r2SCAN meta-GGA predicts that tetragonal CrB in I4₁/amd (under 5 GPa) has a volume of 8 Å³ per atom. Experimentally, CrB (Cmcm) at ambient pressure has a volume of 8.50 Å³/atom (diffraction).

PET-OMat-S+D3(BJ) (machine-learned potential) predicts that F in I4/m has a volume of 17 Å³ per atom.

r2SCAN meta-GGA predicts that MnFe4Pt3 in Pm (-1% biaxial strain in the (001) plane) has a volume of 14 Å³ per atom.

r2SCAN meta-GGA predicts that chalcopyrite CdGeP₂ in I4̄2d has a volume of 22 Å³ per atom. Measurements on it find a volume of 22.15 Å³/atom (diffraction).

r2SCAN meta-GGA gives Cd₅SSeTe₃ in R3m (+3% biaxial strain parallel to (0001)) a volume of 33 Å³ per atom.

r2SCAN meta-GGA gives Hf6CO2 in P-31m a volume of 16 Å³ per atom.

MACE-MPA-0 (machine-learned potential) predicts that Ni₃AgCu₂Sb₂ in R3m has a volume of 15 Å³ per atom.

r2SCAN meta-GGA gives Pb₂Mg₂SeTe₃ in P4̄m2 a volume of 38 Å³ per atom.

rVV10 predicts that VW₃Se₅Te₃ in P3m1 has a volume of 23 Å³ per atom.

r2SCAN meta-GGA predicts that NaAgZnSnS₄ in I4̄ (+1% biaxial strain parallel to (100)) has a volume of 24 Å³ per atom.

HISS predicts that Ca₆Sc₂O in Fm3̄m has a volume of 32 Å³ per atom.

DFT (PBEsol) predicts that HfTi₂Se₆ in C2/m (-0.8% biaxial strain parallel to (001)) has a volume of 23 Å³ per atom.